| formula | space group | system | functional | remark | result | expt. |
|---|---|---|---|---|---|---|
| Rb2Pd3MnO6 | R-3m | - | r2SCAN meta-GGA | - | largest atomic spin magnetic moment 2.960 μ_B | - |
| Mn4V3PbO12 | R-3 | - | r2SCAN meta-GGA | - | largest atomic spin magnetic moment 4.330 μ_B | - |
| WCrO6 | P4/mmm | - | PBEsol+U | doubtful | largest atomic spin magnetic moment 0.544 μ_B | - |
| perovskite RbMnF3 | Pm-3m | +2.4% biaxial strain in the (001) plane | r2SCAN meta-GGA | - | largest atomic spin magnetic moment 4.585 μ_B; avg. in-plane stress (+ = tension) 2.919 GPa | - |
| MnBi2Te4 | R-3m | [11-20] axis strained uniaxially by +4.5% | PBE+D3(BJ) | not the ground state | largest atomic spin magnetic moment 4.255 μ_B; energy difference ΔE with respect to the unstrained lattice 8.856 meV per atom; σ (uniaxial, tension positive) 2.036 GPa | unstrained MnBi2Te4 (R-3m): ordered moment = 4.04 μB (for Mn, 10 K, neutron powder diffraction) |
| Ba2Mn7F18 | P-1 | - | PBE+U | - | largest atomic spin magnetic moment 4.670 μ_B | - |
| TiF2 | Fm-3m | - | revPBE | - | largest atomic spin magnetic moment 1.513 μ_B | - |
| Ag2MnO3 | Cmc2_1 | - | PBE+U | - | largest atomic spin magnetic moment 3.430 μ_B | - |
| BaMnOF4 | Fdd2 | - | PBE+U | - | largest atomic spin magnetic moment 2.890 μ_B | - |
| TaV3O8 | Cmmm | -1.6% biaxial strain in the (100) plane | DFT (PBE) | - | largest atomic spin magnetic moment 1.337 μ_B | - |
| Ni3Al2O6 | Pnnm | - | PBE+U | - | largest atomic spin magnetic moment 1.790 μ_B | - |
| FePt6C3 | Cm | - | DFT (PBE) | - | largest atomic spin magnetic moment 2.280 μ_B | - |
| MnAlF5 | Cmcm | ferromagnetic | DFT-LDA | - | largest atomic spin magnetic moment 4.882 μ_B | MnAlF5 (phase not stated): ordered moment = 4.05 μB (for Mn, 1.2 K) |
| GdPt2C | P6_222 | - | PBE+U | - | largest atomic spin magnetic moment 6.900 μ_B | - |
| H2NiO2 | P-3m1 | (0001)-plane biaxial strain: -0.75% | r2SCAN+rVV10 | - | largest atomic spin magnetic moment 1.685 μ_B; energy difference ΔE with respect to the unstrained lattice 0.792 meV per atom; avg. in-plane stress (+ = tension) -1.852 GPa | unstrained H2NiO2 (beta, brucite type, P-3m1): ordered moment = 2 μB (powder, for Ni, neutron diffraction) |
| Zn4InMnO7 | P63/mmc | - | r2SCAN meta-GGA | - | largest atomic spin magnetic moment 3.760 μ_B | - |
| SbFeO3 | R3c | - | DFT (PBEsol) | not the ground state; doubtful | largest atomic spin magnetic moment 3.863 μ_B | - |
| Ba2GdAg5Se6 | C2/m | - | PBE+U | - | largest atomic spin magnetic moment 6.870 μ_B | - |
| Mg3CoZn9Si5 | P-62m | - | DFT (PBE) | - | largest atomic spin magnetic moment 0.000 μ_B | - |
| La5Os3CoO16 | P-1 | - | r2SCAN meta-GGA | - | largest atomic spin magnetic moment 2.630 μ_B | - |
| EuNiAl4 | P2_1/m | - | PBE+U | - | largest atomic spin magnetic moment 6.670 μ_B | - |
| W2Mn3As4 | P63/mmc | - | DFT (PBE) | - | largest atomic spin magnetic moment 3.150 μ_B | - |
| perovskite NaNiF3 | - | - | PBE+U | - | largest atomic spin magnetic moment 1.830 μ_B | ordered moment = 2 μB (orthorhombic, for Ni, 4.2 K) |
| CoNiO4 | - | sheet, uniaxial strain of -1% parallel to the shortest primitive vector | HSE06 hybrid DFT | - | largest atomic spin magnetic moment 1.005 μ_B | - |